Calculated properties

ordered Ga0.5Al0.5As in P3m1 (+1% (0001) biaxial strain) was studied in PET-MAD-S 1.6 (machine-learned potential), where its Tr(κL)/3 at 300 K equals 40.51 W/mK, its phonon thermal conductivity κph in the plane normal to c at 300 K equals 43.47 W/mK, its phonon thermal conductivity along the c-axis at 300 K equals 34.60 W/mK and its κl,avg (300 K, no isotope scattering) equals 41.36 W/mK. In experiments on unstrained Ga0.5Al0.5As (alloy, F-43m), the thermal conductivity is 11 W/(m K) (alloy).
layered LiNbO2 was studied in PET-OMAD-S (machine-learned potential), where its Tr(κL)/3 at 300 K equals 15.55 W/mK, its phonon thermal conductivity κph in the plane normal to c at 300 K equals 21.55 W/mK, its phonon thermal conductivity along the c-axis at 300 K equals 3.559 W/mK and its κl,avg (300 K, no isotope scattering) equals 15.70 W/mK.
Within DFT (r2SCAN), Föppl-structure LiO (-0.8% (10-10) biaxial strain) is found to have a Tr(κL)/3 at 300 K of 8.188 W/mK, a phonon thermal conductivity κph in the plane normal to c at 300 K of 9.082 W/mK, a phonon thermal conductivity along the c-axis at 300 K of 6.400 W/mK and a κl,avg (300 K, no isotope scattering) of 8.292 W/mK.
ordered Hf0.5Zr0.5O2 in I-4m2 (+1.5% (001) biaxial strain) was studied in PET-MAD-S 1.6 (machine-learned potential), where its Tr(κL)/3 at 300 K equals 12.83 W/mK, its phonon thermal conductivity κph in the plane normal to c at 300 K equals 15.98 W/mK, its phonon thermal conductivity along the c-axis at 300 K equals 6.511 W/mK and its κl,avg (300 K, no isotope scattering) equals 12.91 W/mK.
wurtzite CdTe was studied in PET-MAD-S 1.6 (machine-learned potential), where its Tr(κL)/3 at 300 K equals 4.798 W/mK, its phonon thermal conductivity κph in the plane normal to c at 300 K equals 4.535 W/mK, its phonon thermal conductivity along the c-axis at 300 K equals 5.324 W/mK and its κl,avg (300 K, no isotope scattering) equals 4.869 W/mK. Experimentally, CdTe (F-43m) has a thermal conductivity of 7.5 W/(m K) (300 K). Experimentally, CdTe (sphalerite, F-43m) has a thermal conductivity of 5.85 W/(m K) (300 K). Experimentally, CdTe (zincblende, F-43m) has a thermal conductivity of 0.06 W/(cm K).
Within DFT-PBEsol, CaCN2 in R-3m is found to have a Tr(κL)/3 at 300 K of 17.68 W/mK, a phonon thermal conductivity κph in the plane normal to c at 300 K of 17.38 W/mK, a phonon thermal conductivity along the c-axis at 300 K of 18.27 W/mK and a κl,avg (300 K, no isotope scattering) of 17.93 W/mK.
Within PET-OMat-S+D3(BJ) (machine-learned potential), B3N2As in I-4m2 (at 5 GPa) is found to have a Tr(κL)/3 at 300 K of 105.5 W/mK, a phonon thermal conductivity κph in the plane normal to c at 300 K of 129.5 W/mK and a κl,avg (300 K, no isotope scattering) of 110.9 W/mK.
Within PET-MAD-S 1.6 (machine-learned potential), GeSi5 in P3m1 (at 1 GPa) is found to have a Tr(κL)/3 at 300 K of 71.58 W/mK, a phonon thermal conductivity κph in the plane normal to c at 300 K of 81.90 W/mK, a phonon thermal conductivity along the c-axis at 300 K of 50.92 W/mK and a κl,avg (300 K, no isotope scattering) of 80.86 W/mK.
Within PET-OMat-S (machine-learned potential), ScGaAlN3 in I4mm (at 7.5 GPa) is found to have a Tr(κL)/3 at 300 K of 5.533 W/mK, a phonon thermal conductivity κph in the plane normal to c at 300 K of 6.230 W/mK, a phonon thermal conductivity along the c-axis at 300 K of 4.140 W/mK and a κl,avg (300 K, no isotope scattering) of 5.543 W/mK.
ordered Al0.5Ga0.5N in P3m1 ((1+1) SL) was studied in DFT (r2SCAN), where its Tr(κL)/3 at 300 K equals 188.4 W/mK, its phonon thermal conductivity κph in the plane normal to c at 300 K equals 214.0 W/mK, its phonon thermal conductivity along the c-axis at 300 K equals 137.4 W/mK and its κl,avg (300 K, no isotope scattering) equals 202.2 W/mK.
MgZn2O3 in P3m1 was studied in PET-OMAD-S+D3(BJ) (machine-learned potential), where its Tr(κL)/3 at 300 K equals 33.94 W/mK, its phonon thermal conductivity κph in the plane normal to c at 300 K equals 37.53 W/mK, its phonon thermal conductivity along the c-axis at 300 K equals 26.75 W/mK and its κl,avg (300 K, no isotope scattering) equals 36.68 W/mK.
Within PET-OMAD-S (machine-learned potential), alpha-SnS (remark: doubtful: it relaxed to a cell whose proportions differ from the given one's by over 8%) is found to have a Tr(κL)/3 at 300 K of 1.864 W/mK and a κl,avg (300 K, no isotope scattering) of 1.885 W/mK. Experimentally, SnS (Pnma) has a thermal conductivity of 1.23 W/(m K) (polycrystal, 295 K, less the electrons' part, laser flash).
4H-SiC (+0.5% (10-10) biaxial strain) was studied in PET-MAD-S 1.6 (machine-learned potential), where its Tr(κL)/3 at 300 K equals 375.0 W/mK, its phonon thermal conductivity κph in the plane normal to c at 300 K equals 399.1 W/mK, its phonon thermal conductivity along the c-axis at 300 K equals 326.8 W/mK and its κl,avg (300 K, no isotope scattering) equals 410.8 W/mK. Experimentally, SiC (4H, P63mc) has a thermal conductivity of 4.8 W/(cm K), or 480 W/(m K) (single crystal, 5e+15 carriers per cm³, in the basal plane, 298 K, n-type, steady-state temperature difference). Experimentally, unstrained SiC (4H, P63mc) has a thermal conductivity of 4.9 W/(cm K) (298 K, high purity) and a thermal conductivity of 345 W/(m K) (single crystal, along c, 300 K, semi-insulating).
Within PET-OMat-S (machine-learned potential), β-cristobalite-type GeO2 in I-42d (+1% (001) biaxial strain) is found to have a Tr(κL)/3 at 300 K of 16.06 W/mK, a phonon thermal conductivity κph in the plane normal to c at 300 K of 17.89 W/mK, a phonon thermal conductivity along the c-axis at 300 K of 12.40 W/mK and a κl,avg (300 K, no isotope scattering) of 16.43 W/mK. In experiments on GeO2 (P42/mnm), the thermal conductivity is 52.9 W/(m K) (film, 1100 nm, along c, 300 K, time-domain thermoreflectance).
Within PET-MAD-S 1.6+D3(BJ) (machine-learned potential), GaAl2N3 in Imm2 (+1% biaxial strain in the (001) plane) is found to have a Tr(κL)/3 at 300 K of 106.6 W/mK and a κl,avg (300 K, no isotope scattering) of 112.0 W/mK.
Within DFT (r2SCAN), PbCdSe2 in R-3m is found to have a Tr(κL)/3 at 300 K of 1.127 W/mK, a phonon thermal conductivity κph in the plane normal to c at 300 K of 1.060 W/mK, a phonon thermal conductivity along the c-axis at 300 K of 1.262 W/mK and a κl,avg (300 K, no isotope scattering) of 1.130 W/mK.